Calculated properties

Q: What does SevenNet-0 (machine-learned potential) give for calcia (CaO) (P = 0.5 GPa) (remark: without LO-TO splitting)?
A: The highest optical phonon frequency at Γ is 239 cm⁻¹.
In experiments on CaO (Fm-3m) at ambient pressure, the highest zone-centre phonon is 311 cm⁻¹.

Q: What does AM05 give for Ge5Si3 (Cm) (uniaxial strain ε = -1% along [010])?
A: The atomic volume is 22 Å³/atom.

Q: What does PW91 give for Fe2SeTe (P-3m1)?
A: The formation energy from the elements is 0.1 eV/atom.

Task: estimate the LDA result for the tungsten molybdenum sulfide WMoS4 (P-6m2) (remark: doubtful: it includes the strain energy of another functional's geometry).
Answer: formation energy from the elements -1.1 eV/atom

Q: What does PBEsol give for Li2AgAl intermetallic (F-43m)?
A: The Debye temperature ΘD from the average sound velocity is 367.6 K.

Q: What does PBE give for CoRh4Al5 intermetallic (P4/m)?
A: The density of electronic states g(E) within roughly 0.2 eV on either side of the Fermi level is 0.300 states/eV per atom.

Task: estimate the PBEsol+U result for CdZnW2O8 (P2) (+0.8% biaxial strain in the (100) plane) (remark: doubtful).
Answer: hole effective mass mh* harmonically averaged over directions 1.224 m0

Task: estimate the RPBE result for rock salt lutetium monosulfide.
Answer: formation energy from the elements -1.7 eV/atom
Experimentally, it has a formation enthalpy of -416.6 kJ/mol (powder, 298 K, Knudsen effusion mass spectrometry with Gibbs-Duhem integration).

Q: What does PBEsol give for VNbCN (P-6m2)?
A: The crystallographic density Dx is 6.196 g cm⁻³, the average nearest-neighbor distance is 2.034 Å, the a is 3.523 Å, the cell length c is 4.236 Å and the average distance from the V site to its 5 nearest neighbors is 2.068 Å.

Q: What does revPBE give for MnRuCo2Pb2 (P-3m1) (-0.75% uniaxial strain along [1-100])?
A: The density of electronic states g(E) within roughly 0.2 eV on either side of the Fermi level is 0.548 states/eV per atom, the spin polarisation near the Fermi level is 18.12 % and the largest on-site spin moment is 3.368 μ_B.

Q: What does PBEsol give for a free-standing 2D crystal of MoSSe (remark: doubtful)?
A: The electron affinity χ is 3.8 eV.

Q: What does PBE0 give for the strontium hafnium lead oxide Sr2HfPbO6 (Pmm2)?
A: The calculated smallest valence-to-conduction band gap at the same k-point is 3.350 eV.